{"formula": "Y4InGa12", "sg": "Im-3m, cubic", "xc": "r²SCAN", "bulk elastic modulus [GPa]": 73}
{"formula": "C30H34O2", "sg": "P-1, triclinic", "xc": "r2SCAN+rVV10", "bulk elastic modulus [GPa]": 12}
{"formula": "TiV2Mo2", "sg": "Cmcm, orthorhombic", "xc": "r²SCAN", "bulk elastic modulus [GPa]": 196}
{"formula": "γ-AlH3", "xc": "r²SCAN", "bulk elastic modulus [GPa]": 47, "experiment": "AlH3 (R-3c): bulk modulus 45.3 GPa (powder, synchrotron X-ray diffraction in a diamond anvil cell to about 50 GPa)"}